Calculated properties

We ran LDA on a freestanding sheet of tungstenite (tungsten(IV) sulfide) in P63/mmc, hexagonal (3-layer stack) and found that its ionization energy is 5.46 eV. Experiment gives WS2 (R3m) an ionisation energy of 5.74 eV (film, 1 layer).
When ordered Cd0.5Zn0.5Te(11-20) surface in P3m1, trigonal (film 6.7 angstroms in thickness) is calculated with PBE+D3, the ionization energy is 5.44 eV.
We ran LDA on boron nitride(110) surface in F-43m, cubic (film 16.7 angstroms in thickness) and found that its ionization energy is 6.95 eV.
When a freestanding sheet of skippenite (Bi2Se2Te) (1L) is calculated with PBE+D3(BJ), the ionization energy is 5.91 eV.